DFT results

When monoclinic Pb$_5$SnSe$_6$ [P2/m, No. 10] is calculated with GFN1-xTB (tight binding), the cell volume per atom is 25 Å³/atom.
In experiments on LiAg2In (Fm-3m), the volume is 17.72 Å³/atom (diffraction). We ran PET-MAD-S 1.6 (machine-learned potential) on Heusler LiAg$_2$In [Fm$\bar{3}$m, No. 225] and found that its cell volume per atom is 18 Å³/atom.
Measurements on unstrained Si3N4 (P31c) find a volume of 10.49 Å³/atom (diffraction). When alpha-Si$_3$N$_4$ (-2.4% [0001] uniaxial strain) is calculated with GFN1-xTB (tight binding), the cell volume per atom is 11 Å³/atom.
When trigonal WSiC$_2$ [P3m1, No. 156] (12% unlike-species pairs, P3m1 ordering) is calculated with r²SCAN, the cell volume per atom is 12 Å³/atom.
We ran MACE-MPA-0 (machine-learned potential) on tetragonal FeCoGa$_2$ [P4/mmm, No. 123] (-2.4% [110] uniaxial strain) and found that its cell volume per atom is 12 Å³/atom.
When MgZnO2 [P-4m2] (+1.2% biaxial strain in the (001) plane) is calculated with GGA-PBEsol, the cell volume per atom is 12 Å³/atom.
When tetragonal MgLa$_2$Ge$_2$ [P4/mbm, No. 127] (-2% [110] uniaxial strain) is calculated with GGA-PBEsol, the cell volume per atom is 25 Å³/atom.
In the lab, NiBr2 (R-3m) shows a volume of 24.21 Å³/atom (diffraction). We ran LDA on trigonal NiBr$_2$ [P$\bar{3}$m1, No. 164] (relaxed from the octahedral 1T phase) and found that its cell volume per atom is 22 Å³/atom.
When Ag5CuSn2 [Pmm2] (-1.2% uniaxial strain along [100]) is calculated with PET-MAD-S 1.6 (machine-learned potential), the cell volume per atom is 18 Å³/atom.
As measured, unstrained LiTaO3 (R3c) has a volume of 10.57 Å³/atom (293 K, diffraction). We ran PET-OMAD-S (machine-learned potential) on ferroelectric LiTaO3 [R3c] (+1.2% biaxial strain in the (11-20) plane) and found that its cell volume per atom is 11 Å³/atom.
When hexagonal TaNbC$_2$ [P$\bar{6}$m2, No. 187] is calculated with PW91, the cell volume per atom is 12 Å³/atom.
When TiSi3O8 [P3m1] is calculated with MACE-MPA-0+D3(BJ) (machine-learned potential), the cell volume per atom is 19 Å³/atom.
When rhombohedral BiSbTe$_3$ [R3m, No. 160] (external pressure of 6 GPa) is calculated with PET-MAD-S 1.6 (machine-learned potential), the cell volume per atom is 29 Å³/atom.
As measured, ScBO3 (R-3c) has a volume of 9.93 Å³/atom (diffraction). We ran r²SCAN on calcite-type ScBO$_3$ and found that its cell volume per atom is 10 Å³/atom.
When Ga3ScO6 [R3] (R3 order with 39% unlike pairs) is calculated with GGA-PBEsol, the cell volume per atom is 10 Å³/atom.
We ran GGA-PBE on tetragonal Ba$_2$HfVO$_6$ [P4/mmm, No. 123] and found that its cell volume per atom is 14 Å³/atom.
When monoclinic In$_3$GaN$_4$ [Pm, No. 6] is calculated with SevenNet-0 (machine-learned potential), the cell volume per atom is 15 Å³/atom.
We ran MACE-MPA-0 (machine-learned potential) on Mo3Al5 [P4/mmm] and found that its cell volume per atom is 15 Å³/atom.
We ran r²SCAN+D3(BJ) on ReMo₃S₈ [Pmm2, no. 25] and found that its cell volume per atom is 18 Å³/atom.
When Hg4S2SeTe [P3m1] (P3m1 order with 10% unlike pairs) is calculated with MACE-MPA-0 (machine-learned potential), the cell volume per atom is 31 Å³/atom.
As measured, Rb4Au7Sn2 (R-3m) has a volume of 29.88 Å³/atom (diffraction). When rhombohedral Rb$_4$Au$_7$Sn$_2$ [R$\bar{3}$m, No. 166] is calculated with GGA-PBE, the cell volume per atom is 32 Å³/atom.
When trigonal InGa$_3$Te$_2$Se$_2$ [P3m1, No. 156] ((0001) in-plane biaxial strain of -1.5%) is calculated with PBE+D3(BJ), the cell volume per atom is 28 Å³/atom.
When RuCoNi2 [F-43m] is calculated with AM05, the cell volume per atom is 11 Å³/atom.
In experiments on unstrained BiO2 (P21/m), the volume is 23.80 Å³/atom (298 K, diffraction). When tetragonal BiO$_2$ [P4$_2$/mnm, No. 136] (+2.4% [001] uniaxial strain) is calculated with GGA-PBEsol, the cell volume per atom is 15 Å³/atom.